DFT results

1. PtSeTe (space group P3m1), Te_Pt⁰ defect, supercell size: 27 atoms: DFT (PBEsol) average outward relaxation of the first-neighbor shell around the defect 0.250 Å, maximum host-atom displacement Δr_max 0.310 Å
2. Sr2TiSnO6 (space group I4/m), (100) surface, 11.3 Å film: DFT (PBE) VBM depth below vacuum 6.2 eV
3. PtTe2, P_Te defect in a sheet, 12.5% P doping: r2SCAN meta-GGA (remark: doubtful) work function Φ 4.7 eV
4. hcp Ni: DFT (PBE) D(E) averaged from about 0.2 eV below to about 0.2 eV above EF 2.075 states/eV per atom, mean magnitude of the group velocity on the Fermi surface 2.056 10⁵ m/s, spin polarization P close to the Fermi level -83.33 %, maximum local spin moment 0.604 μB; vs lab value: Ni (Fm-3m): ordered moment 0.62 μB (for Ni, neutron scattering)
5. AlC2Ta3 (space group P6_3/mmc): r2SCAN meta-GGA a-axis lattice constant 3.090 Å, unit-cell parameter c 19.22 Å; vs lab value: a = 3.09, c = 19.16 Å
6. cubic AlP (110), thickness t = 15.6 Å: DFT (PBE) surface formation energy 0.9 J/m2
7. KLaO6Ti2 (space group Amm2), V_O⁰ defect (site 3 of 3), supercell size: 30 atoms: DFT (PBE) (remark: doubtful) total magnetic moment per cell 0.050 μB
8. GeSiSn2 (space group R3m): PBE+D3 (remark: doubtful) elastic modulus C44 29.70 GPa, Voigt-Reuss-Hill Poisson ratio ν_VRH 0.224, HV (empirical estimate) 5.006 GPa, polycrystalline longitudinal sound velocity 4.381 km s⁻¹, transverse wave speed cT in a polycrystalline solid 2.612 km s⁻¹, θD from elastic constants 280.6 K
9. CZr3 (space group P6_322): DFT (PBEsol) formation energy from the elements -0.4 eV/atom
10. FePd (10-10) (space group P6_3/mmc), thickness t = 9.3 Å: DFT (PBEsol) surface formation energy 1.8 J/m2
11. Ag2Cl5Na3 (space group Immm), V_Ag⁰ defect, supercell size: 30 atoms: DFT (PBEsol) average outward relaxation of the first-neighbor shell around the defect 0.184 Å, maximum host-atom displacement Δr_max 0.282 Å
12. PtS2 (space group P-3m1), sheet, 1 monolayer: PBE+D3(BJ) cleavage energy Ecl 0.6 J/m2
13. B2 HfCo (space group Pm-3m): DFT (PBEsol) (remark: not the ground state) net magnetic moment μ 0.3 μ_B/atom
14. AlSi2Y2 (space group Immm): PW91 D(E) averaged from about 0.4 eV below to about 0.4 eV above EF 0.434 states/eV per atom
15. scheelite-type MoO4Sr, V_Sr⁰ defect, 24-atom simulation cell, with respect to the elemental phases: LAK (remark: doubtful: it includes the strain energy of another functional's geometry) defect formation energy 12.0 eV
16. Bi2Te2Se (space group R-3m), sheet, 3 layers: PBE+D3(BJ) cleavage energy Ecl 0.4 J/m2
17. GeNiPdSi (space group Pmn2_1), Ga_Ge defect, 1/8 substitution: SevenNet-0 (machine-learned potential) (remark: doubtful: it relaxed to a cell whose proportions differ from the given one's by over 8%) ΔE_sub -0.2 eV
18. Pt (space group R-3m), C_i⁰ defect, biaxial ε∥ = +2.4% on (111), 27 atoms/cell: DFT-LDA D(E) averaged from about 0.4 eV below to about 0.4 eV above EF 1.297 states/eV per atom
19. Al5Ni (100) (space group Cmmm), thickness t = 3.9 Å: EAM (force field) surface formation energy 1.1 J/m2
20. O2Sn (space group P-3m1): PBE+rVV10L (remark: doubtful: it includes the strain energy of another functional's geometry) formation energy from the elements -1.6 eV/atom; vs lab value: O2Sn (tetragonal, P42/mnm): formation enthalpy -577.6 kJ/mol (298.15 K)
21. LuYPCl (space group R3m), (11-20) surface, 3.9 Å film: DFT (PBEsol) calculated band gap 0.0 eV
22. Nb2S5SeTe2W2 (space group Pm): r²SCAN+D3(BJ) (remark: doubtful: the average over energy may be far from the value at the Fermi level itself, and can even change the other way) D(E) averaged from about 0.4 eV below to about 0.4 eV above EF 0.347 states/eV per atom
23. Se8TiWZr2 (space group P2/m), sheet, 1 monolayer: vdW-DF-cx D(E) averaged from about 0.2 eV below to about 0.2 eV above EF 0.555 states/eV per atom
24. CdTe2Zn (space group R3m): revPBE calculated widest band gap in the vicinity of the Fermi level 0.728 eV, calculated HOMO-LUMO energy gap ΔEHL 0.728 eV
25. HfO8Ta3 (space group C2/m): optB88-vdW D(E) averaged from about 0.4 eV below to about 0.4 eV above EF 0.464 states/eV per atom
26. Ni2B (space group I4/mcm), (101) surface, 4.8 Å film: PET-OMat-S (machine-learned potential) surface formation energy 2.3 J/m2
27. CoPW (010) (space group Pnma), thickness t = 5.6 Å: DFT (PBE) surface formation energy 2.4 J/m2
28. Mo2S3Se (space group C2/m), sheet, N = 2 layers: HSE06@PBE calculated band gap 1.6 eV; vs lab value: Mo2S3Se (alloy, P63/mmc): optical gap 1.79 eV (1 layer, photoluminescence)
29. bcc Fe (space group Im-3m), (001) surface, 7.1 Å film: r2SCAN meta-GGA D(E) averaged from about 0.2 eV below to about 0.2 eV above EF 0.710 states/eV per atom, spin polarization P close to the Fermi level -54.23 %, maximum local spin moment 3.156 μB
30. Ge2NbSi2W (100) (space group C2/m), thickness t = 16.3 Å: r2SCAN meta-GGA D(E) averaged from about 0.2 eV below to about 0.2 eV above EF 0.419 states/eV per atom
31. AlInO3 (space group R3c): r2SCAN meta-GGA electron effective mass 0.31 m_0
32. AgHfRbTe3 (space group P2_1/m): DFT (PBEsol) minimum interatomic distance 2.751 Å